DFT results

* Fe (Fm-3m), Cu substituting for Fe, 1 in 27: PBEsol (remark: doubtful: the cells may be in different spin or electronic states, so their differences needn't come from the stated change) density of states within about 0.4 eV of the Fermi level 1.407 states/eV per atom, spin polarisation near the Fermi level 0.49 %, net spin moment of the cell 5.482 μB, largest spin moment on one atom 1.213 μB
* C3 Si2 Ta1 (P3m1, #156), Cr_Ta defect (site 2 of 2), 1 in every 8 substituted: PBEsol density of states within about 0.4 eV of the Fermi level 0.189 states/eV per atom, spin polarisation near the Fermi level -6.76 %, net spin moment of the cell 2.066 μB
* Al5 As2 P1 Sb2 (Cm, #8), Ge_Sb defect (site 1 of 2), 1 in every 6 substituted: r2SCAN computed widest gap near the Fermi level 0.950 eV, computed gap between filled and empty levels 0.000 eV
* Pt1 Si1 Zr1(0 0 1) surface (Pnma, #62), 7.5 Å slab: PW91 work function 3.97 eV
* rutile-type silicon(IV) oxide: PBEsol volume 8.0 Å³ per atom; vs expt.: volume = 7.77 Å³/atom (diffraction)
* ordered In0.5Ga0.5Bi(0 0 1) surface (P-4m2, #115), 19.0 Å slab: PBE+D4 (remark: doubtful: it includes the strain energy of another functional's geometry) surface energy 0.49 J/m²
* Mo1 Nb1 W2(0 1 0) surface (Cmm2, #35), 9.0 Å slab: r2SCAN computed band gap 0.00 eV
* Al1 O3 V1 (R-3, #148): AM05 (remark: doubtful) density of states within about 0.4 eV of the Fermi level 0.390 states/eV per atom, spin polarisation near the Fermi level 85.52 %